r2SCAN run on RhCuAl2 (P63mc) finished: intrinsic resistivity at 300 K = 11.5 micro-ohm cm
EAM (force field) run on TaW3Mo4 (Pmmm) (remark: without LO-TO splitting) finished: maximum zone-center phonon frequency (no LO-TO splitting) = 263 cm^-1
r2SCAN run on Be2ZnHgS4 (P-42m), +0.5% biaxial strain in the (001) plane finished: atomic volume = 18.3 A^3/atom
r2SCAN run on Ca3LaFe4C4 (I4mm), -1.5% biaxial strain in the (100) plane, other dimensions held finished: average distance from each atom to its closest neighbor = 2.223 Å, shortest center-to-vertex distance in the La coordination polyhedron = 2.822 Å, distance from La to its farthest first-shell neighbor = 3.430 Å
PBEsol run on Ca2In4S7O (R3m) finished: bulk modulus B0 = 66 GPa
PET-MAD-S 1.6 (machine-learned potential) run on NaAgC2 (P4/mmm) finished: atomic volume = 18.2 A^3/atom
r2SCAN run on SrLuZn2Ga2 (P-3m1) finished: formation energy from the elements = -0.54 eV atom⁻¹
r2SCAN+D3(BJ)-ATM run on Au4H4SeS3 (Cm), (100) biaxial strain, ε = -0.8% finished: computed minimum direct band gap = 1.840 eV
r2SCAN run on CdBe4SSe4 (I-4m2) finished: formation energy from the elements = -0.90 eV atom⁻¹
HSE06 run on KF3 (R-3m) finished: density = 2.596 g/cm³, average distance from each atom to its closest neighbor = 1.938 Å, a-axis lattice constant = 4.933 Å, unit-cell edge length c = 8.751 Å, average distance from the K site to its 14 nearest neighbors = 2.980 Å
PBEsol run on Li3HF2 (Immm) finished: polycrystalline shear modulus in the Voigt-Reuss-Hill approximation = 48.74 GPa, Young's modulus E in the Hill approximation = 114.5 GPa, Hill-averaged Poisson ratio = 0.175, vL (polycrystal) = 7.748 km/s, transverse acoustic velocity vT in polycrystalline form = 4.862 km/s
HSE06 run on NiAs-type SnCu (P63/mmc), (10-10) plane strained biaxially by +2.4%, remaining dimensions unchanged finished: computed electronic band gap = 0.00 eV
SevenNet-l3i5 (machine-learned potential) run on Ta2Co (I4/mcm) finished: atomic volume = 15.6 A^3/atom; vs expt.: volume 15.49 Å³/atom (diffraction)
r2SCAN run on alpha-Si3N4 (P31c), +4.5% biaxial strain in the (11-20) plane, other dimensions held finished: E_strained − E_unstrained = 71.67 meV per atom, mean in-plane stress (negative in compression) = 22.43 GPa
r2SCAN+D3(BJ)-ATM run on anti-K2NiF4-type Ca4Bi2O, strained +1.5% in shear between [100] and [001] finished: static εr = 25.7
PBEsol run on NbVSi (P4/nmm) (remark: without LO-TO splitting) finished: maximum zone-center phonon frequency (no LO-TO splitting) = 416 cm^-1